DFT results

When Pt<sub>4</sub>MgCa<sub>2</sub>Ge<sub>3</sub> (space group P-4m2) (biaxially strained by -3% in the (110) plane, cell otherwise fixed) is calculated with HSE06, the DOS within ~0.2 eV of E<sub>F</sub> is 0.398 states/eV per atom. When Hg2SO4 (space group P2/c) is calculated with r2SCAN+D3(BJ), the unit-cell edge length a is 6.337 angstrom, the unit cell dimension b is 4.390 angstrom, the unit-cell edge length c is 8.365 angstrom, the volumetric mass density is 7.104 g/cm³, the ⟨d<sub>NN</sub>⟩ is 1.688 angstrom and the interaxial angle β in the conventional cell is 92.40 deg. In the lab, Hg2SO4 (P2/c) shows a = 6.277, b = 4.429, c = 8.36 Å (single crystal, 295 K, single-crystal X-ray diffraction, on the paper's own axes).